Computed values

In experiments on GeS2 (I-42d), the volume is 22.88 Å³/atom (diffraction). MS-PBEl predicts that GeS2 (space group Fd-3m) has a volume of 20 Å³/atom.

r²SCAN gives TaNb2W4Cu (space group R-3m) a volume of 16 Å³/atom.

r²SCAN predicts that SrNiGe2 (space group Cmcm) (biaxial ε∥ = +2.4%, (010) plane) has a volume of 20 Å³/atom.

SevenNet-0 (machine-learned potential) predicts that Ni12AlBi3 (space group P4/mmm) has a volume of 13 Å³/atom.

r²SCAN predicts that MnNF (space group Pmn21) has a volume of 10 Å³/atom.

MACE-MPA-0 (machine-learned potential) gives Pt2NiCuAl6 (space group P3m1) a volume of 15 Å³/atom.

Measurements on LaSb (Fm-3m) find a volume of 34.35 Å³/atom (diffraction). PET-OMat-S (machine-learned potential) gives LaSb (space group F-43m) a volume of 48 Å³/atom.

EAM (force field) predicts that Zr4FeCo (space group I422) (remark: doubtful: it relaxed to a cell whose proportions differ from the given one's by over 8%) has a volume of 18 Å³/atom.

rigid-ion Morse (force field) predicts that CaZrSiGeO7 (space group P1) (biaxial ε∥ = -2.4%, (001) plane) has a volume of 13 Å³/atom.

EAM (force field) predicts that PtCu2 (space group C2/m) (pressure: 16 GPa) has a volume of 11 Å³/atom.

r²SCAN predicts that Y2Cr2C3 (space group C2/m) has a volume of 13 Å³/atom.

SevenNet-0 (machine-learned potential) predicts that Ti5C2N3 (space group Immm) (biaxial ε∥ = +3%, (001) plane) has a volume of 10 Å³/atom.

r²SCAN gives Rb2PbBr2I2 (space group I4/mmm) a volume of 46 Å³/atom.

optPBE-vdW gives Sr2HfSnSe6 (space group P4mm) a volume of 30 Å³/atom.

PBEsol gives Sc6Bi2SbTe3 (space group C2/m) a volume of 25 Å³/atom.

r²SCAN gives ordered Mo0.5W0.5N2 (space group P-6m2) a volume of 10 Å³/atom.

PBEsol gives ordered InAs0.4Sb0.6 (space group R-3m) a volume of 26 Å³/atom.

HSE06 predicts that Zr2GaB (space group R-3m) has a volume of 18 Å³/atom.

HSEsol gives MoPd2Ag (space group P4/mmm) (pressure: 16 GPa) a volume of 14 Å³/atom.

When TaB2 (P6/mmm) is measured, the volume is 8.81 Å³/atom (diffraction). AM05 gives AlB2-type TaB2 (space group P6/mmm) a volume of 9 Å³/atom.

PBEsol predicts that Co3CuNi4 (space group Cm) (biaxial ε∥ = +3%, (001) plane) has a volume of 11 Å³/atom.

SCAN predicts that ordered Sn0.5Ge0.5Te (space group P4/mmm) has a volume of 29 Å³/atom.

In experiments on TaTe2 (C2/m) at ambient pressure, the volume is 26.32 Å³/atom (diffraction). LDA gives TaTe2 (space group R3m) (at 6 GPa) a volume of 23 Å³/atom.

r²SCAN predicts that CaB2O3F2 (space group P31m) has a volume of 9 Å³/atom.